First-principles data

Formula & Symmetry & Case & Method & Remark & Result & lab value \\
\hline
K2TlCl3 & Immm & (001) surface, 6.7 Å film & DFT-HSE06 & - & calculated smallest direct gap 4.601 eV & - \\
NbMo$_{3}$S$_{7}$Se & Pm & $\mathrm{Cr_{Mo}}$ center (next to 6 S), 1 out of 6 & HISS & - & net spin moment of the cell 1.787 μB; largest spin moment on one atom 2.691 μB & - \\
LaRhGe & I4$_{1}$md & - & HISS+SOC & - & density of states within about 0.2 eV of the Fermi level 0.426 states/eV per atom & - \\
SnSi6C4Ge3 & P1 & Al substituting for Si (site 1 of 6), 1 in 18 & DFT-r2SCAN & - & density of states within about 0.4 eV of the Fermi level 0.101 states/eV per atom & - \\
Ca3PdZn8 & C2/m & - & optPBE-vdW & - & density of states within about 0.4 eV of the Fermi level 0.445 states/eV per atom & - \\
YPtAl & Pnma & (010) surface, 6.6 Å film & vdW-DF2 & - & density of states within about 0.2 eV of the Fermi level 0.869 states/eV per atom & - \\
SrAg$_{3}$Ga & I4mm & $\mathrm{Ga_{i}}^{×}$ center, 25-atom simulation cell & BEEF-vdW & - & density of states within about 0.4 eV of the Fermi level 0.416 states/eV per atom & - \\
CuAu-type NbIr & - & $\mathrm{Li_{Ir}}$ center, 1 out of 16 & r²SCAN+SOC & - & density of states within about 0.4 eV of the Fermi level 0.743 states/eV per atom & - \\
BaMg$_{4}$In$_{8}$ & C2/m & $\mathrm{H_{i}}^{×}$ center, 26-atom simulation cell & DFT-HSE06 & - & density of states within about 0.4 eV of the Fermi level 0.336 states/eV per atom & - \\
Ta$_{5}$W(010) & Cmmm & film 13.9 angstroms in thickness & r²SCAN+SOC & - & work function 4.87 eV & - \\
Pt$_{2}$AuCu$_{5}$ & I4/mmm & - & EAM (force field) & - & bulk modulus 145 GPa & - \\
chromium gallium carbide MAX phase & - & $\mathrm{Ge_{C}}$ center, 1 out of 8 & DFT-r2SCAN & doubtful: the cells may be in different spin or electronic states, so their differences needn't come from the stated change & substitution energy 2.26 eV & - \\
MgBi$_{4}$O$_{8}$ & P$\bar{1}$ & $\mathrm{N_{O}}$ center (next to 3 Bi), 1 out of 16 & DFT-HSE06 & - & calculated gap between filled and empty levels 0.000 eV & - \\
MgYAg$_{6}$ & C2/m & $\mathrm{Ta_{Y}}$ center, 1 out of 4 & DFT-r2SCAN & - & density of states within about 0.4 eV of the Fermi level 0.343 states/eV per atom & - \\
plutonium monoantimonide(001) & Fm$\bar{3}$m & film 12.3 angstroms in thickness & DFT-r2SCAN & - & work function 4.10 eV & - \\
Sn$_{6}$Te$_{4}$Se & C2 & - & DFT-r2SCAN & - & density of states within about 0.4 eV of the Fermi level 0.370 states/eV per atom & - \\
In$_{6}$NAs$_{5}$ & Cm & $\mathrm{V_{In}}^{×}$ center (site 2 of 4), 36-atom supercell, elemental reference states & DFT-r2SCAN & - & defect formation energy 3.61 eV & - \\
BaBiSe$_{3}$ & P$\bar{1}$ & $\mathrm{Ba_{i}}^{×}$ center, 30-atom simulation cell & RS-DDH & - & calculated widest gap near the Fermi level 0.961 eV; calculated gap between filled and empty levels 0.961 eV & undoped BaBiSe3 (orthorhombic BaBiSe3 type, P212121): band gap = 0.9 eV (powder, 300 K, diffuse reflectance) \\
SnPtO$_{4}$(100) & Cmmm & film 6.5 angstroms in thickness & DFT-HSE06 & - & ionization energy 7.67 eV & - \\
DyCuAs$_{2}$(100) & P4/nmm & film 3.9 angstroms in thickness & BEEF-vdW & doubtful & density of states within about 0.2 eV of the Fermi level 1.344 states/eV per atom & - \\
In$_{3}$Se$_{4}$ & C2/m & - & r²SCAN+SOC & doubtful: it includes the strain energy of another functional's geometry & energy of formation -0.61 eV/atom & - \\
Ti$_{2}$Ta$_{2}$Ge$_{3}$Si$_{5}$ & C2 & $\mathrm{As_{Si}}$ center (next to 4 Ge, 5 Si, 3 Ta and 2 Ti), 1 out of 10 & DFT-r2SCAN & - & lattice constant a 8.700 Å; lattice constant b 8.504 Å; lattice constant c 4.861 Å; mean distance from the doped site to its 14 nearest neighbours 2.904 Å; change in volume per atom 1.078 % & - \\
BaYZn$_{2}$Ge$_{2}$(11$\bar{2}$0) & P$\bar{3}$m1 & film 8.5 angstroms in thickness & DFT-HSE06 & - & calculated band gap 0.00 eV & - \\
Ir$_{6}$NiGa$_{5}$(001) & Immm & film 6.4 angstroms in thickness & DFT-PBEsol & - & surface energy 1.63 J/m2 & - \\